DFT results

| Compound | Space group | System | Theory | Remark | Result | measured |
|---|---|---|---|---|---|---|
| BaCdCu₂O₄ | Cmmm, No. 65 | - | LDA+U | - | density of electronic states g(E) within roughly 0.4 eV on either side of the Fermi level 0.327 states/eV per atom | - |
| InPd₂Zr | Fm3̄m, No. 225 | - | PBEsol | - | min. optical phonon freq. at Γ (imag. as negative) 83.19 cm^-1 | - |
| ordered Ge₀.₁₂₅Si₀.₈₇₅ | Pmm2, No. 25 | +1% uniaxial strain along [001] | GFN1-xTB (tight binding) | - | E_strain 0.602 meV atom⁻¹; σ (uniaxial, tension positive) 0.873 GPa | - |
| ordered In₀.₅Ga₀.₂₅Al₀.₂₅Sb₀.₅As₀.₂₅P₀.₂₅ | Cm, No. 8 | - | PBEsol | - | mean atomic volume 27.6 Å³/atom | - |
| AgAl₂CuO₄ | P6̄m2, No. 187 | - | r2SCAN | - | conduction-band effective mass 0.78 m0 | - |
| CdCl₆CsRbSn | R3, No. 146 | - | HSE06 | - | theoretical direct band gap 3.513 eV | - |
| In₂SeY₂ | R3̄m, No. 166 | - | TM | - | density of electronic states g(E) within roughly 0.2 eV on either side of the Fermi level 0.270 states/eV per atom | - |
| CaInLiS₃ | C2/m, No. 12 | - | r2SCAN | - | mean In-site bond distance (CN = 6) 2.636 angstrom | - |
| ordered In₀.₅Al₀.₅SbP₁.₅As₀.₅ | Amm2, No. 38 | - | PBEsol | - | density 4.882 g/cm^3; average nearest-neighbor distance ⟨d_NN⟩ 2.524 angstrom; lattice constant a 3.877 angstrom; lattice constant b 8.677 angstrom; unit-cell parameter c 11.19 angstrom; average distance between In and its 4 nearest neighbours 2.640 angstrom | - |
| BaO₈Sb₂Zr | P3̄m1, No. 164 | - | r2SCAN | - | mean atomic volume 18.0 Å³/atom | - |
| BeGeNa₂SSe₃ | P1, No. 1 | +1.5% biaxial strain in the (001) plane, other dimensions held | DD-RSH-CAM | - | theoretical direct band gap 3.749 eV | - |
| CClO₂Sn | C2/m, No. 12 | - | HSE06 | - | theoretical E_g 3.52 eV | - |
| Rb2HgGeSe4 | I-42m | - | r2SCAN | - | harmonic average of the effective mass of holes over crystal directions 0.766 m0 | - |
| TiMoCN | P-6 | - | optB88-vdW | doubtful: it includes the strain energy of another functional's geometry | formation enthalpy -0.63 eV/atom | - |
| gray tin (tin) | - | +1% biaxial strain in the (110) plane, other dimensions held | PET-OMat-S (machine-learned potential) | without LO-TO splitting | highest phonon wavenumber at q = 0 (without LO–TO splitting) 173 cm^-1 | Sn (diamond cubic (alpha-Sn), Fd-3m): highest zone-centre phonon = 198 cm⁻¹ (film, 300 K, Raman spectroscopy) |
| K4GaBr5 | I4 | - | PBEsol | - | min. optical phonon freq. at Γ (imag. as negative) 36.69 cm^-1; orientationally averaged electronic relative permittivity ε_r,∞ 3.130; mean long-wavelength refractive index 1.769; refractive index difference n_e − n_o 0.027 | - |